- CdCu2Zn2Se5 in #160: r²SCAN density 5.591 g/cm3, mean NN distance 2.432 Å, a-axis lattice constant 3.979 Å, unit cell dimension c 49.72 Å, mean distance between the copper site and the 4 closest atoms 2.400 Å
- Zn2Cd2Se3Te in #6: r²SCAN cell volume per atom 27.2 Å^3/atom
- Ti6PdPt in #200: LDA DOS within ~0.2 eV of E_F 1.244 states/eV per atom
- Au2CdGeTe4 in #82: PBEsol cell volume per atom 30.9 Å^3/atom
- MgHfO3 in R3c: r²SCAN heat of formation -3.44 eV atom⁻¹
- SrCa2Cd3O6 in #12: HSE06 cell volume per atom 13.9 Å^3/atom
- Au2InZn3 in #115: optB88-vdW (remark: doubtful) DOS within ~0.2 eV of E_F 0.343 states/eV per atom
- InSnCrF6 in #143: rVV10 lowest zone-center optical phonon frequency (negative if imaginary) 54.72 cm^-1
- ScVO2Cl2 in #25: LDA (remark: doubtful: it includes the strain energy of another functional's geometry) mixing enthalpy with respect to Pmmn ScOCl and Pmmn VOCl 23.52 meV per atom
- InPS3Se in #1, -3% strain applied along the [001] axis: PBEsol energy difference ΔE with respect to the unstrained lattice 2.541 meV per atom, stress along the uniaxial loading direction (positive for tension) -1.070 GPa
- Te4As3PCl4 in #156: r2SCAN+D3(BJ) highest zone-center phonon frequency of the computed cell 293.9 cm^-1, mixing enthalpy with respect to P3m1 TeAsCl and P3m1 TePCl -2.008 meV per atom
- alpha-cristobalite GeO2 in P41212: r2SCAN+D3(BJ)-ATM cell volume per atom 14.3 Å^3/atom [measured: GeO2 (P42/mnm): volume 9.23 Å³/atom (diffraction)]
- Sc2C in #186: HSE06 computed band gap E_g 0.00 eV
- CrB in Cmcm, +3.6% shear strain between [100] and [010]: r²SCAN lowest zone-center optical phonon frequency (negative if imaginary) 285.2 cm^-1
- LaBiGa2O6 in Imm2: SevenNet-0+D3(BJ) (machine-learned potential) heat of formation -2.21 eV atom⁻¹
- Ba3Mg3Pd3Zn2Cd in #8: HSE12s computed band gap E_g 0.00 eV
- Hf4Nb3 in I4/mmm: r²SCAN lowest zone-center optical phonon frequency (negative if imaginary) 45.72 cm^-1
- Rh4AgLi in #47, +3.6% shear deformation between [010] and [001]: v2-sregTM DOS within ~0.2 eV of E_F 1.143 states/eV per atom
- La3YTe4F4 in #10: HSE06 density 5.501 g/cm3, mean NN distance 2.783 Å, a-axis lattice constant 7.451 Å, b-axis lattice constant 4.326 Å, unit cell dimension c 10.52 Å, β (conventional cell) 103.5 degrees
- BaTaNO2 in #99: r²SCAN m_e* 0.51 m_e
- Mo7Al in Cmmm: PBEsol incompressibility 254 GPa
- CaPtP in #194: PBEsol single-crystal elastic constant C33 108.2 GPa, single-crystal elastic constant C44 34.74 GPa, ν_H 0.329, polycrystalline P-wave velocity 4.514 km/s, transverse wave speed c_T in a polycrystalline solid 2.281 km/s, elastic Debye temperature θ_D 282.5 K
- ZrSi2O6 in #162: r²SCAN density 4.763 g/cm3, mean NN distance 1.816 Å, a-axis lattice constant 4.642 Å, unit cell dimension c 4.547 Å, mean distance between the silicon site and the 6 closest atoms 1.777 Å
- CuAuCdSnTe4 in I-4: optB88-vdW cell volume per atom 33.4 Å^3/atom
- Cs2AgI in #123: HSE06 cell volume per atom 49.5 Å^3/atom
- Zn3SSeTe in #8, +1.12% shear deformation between [001] and [010]: PBEsol energy difference ΔE with respect to the unstrained lattice 0.349 meV per atom, shear stress 0.435 GPa
- Sc2Co2Al in #71: MACE-MPA-0 (machine-learned potential) lowest zone-center optical phonon frequency (negative if imaginary) 136.7 cm^-1
- Nb3Fe3Ni3In2Ga in #44: MACE-MPA-0 (machine-learned potential) cell volume per atom 14.3 Å^3/atom
- SrSnSSe in #123: PET-OMat-S (machine-learned potential) cell volume per atom 28.2 Å^3/atom
- Ga5AlP3N3 in #156: r²SCAN cell volume per atom 15.6 Å^3/atom
- La2NdYPd4 in #8: PET-OMat-S (machine-learned potential) incompressibility 69 GPa
- CaRh2O6 in #162: MACE-MPA-0 (machine-learned potential) lowest zone-center optical phonon frequency (negative if imaginary) 127.6 cm^-1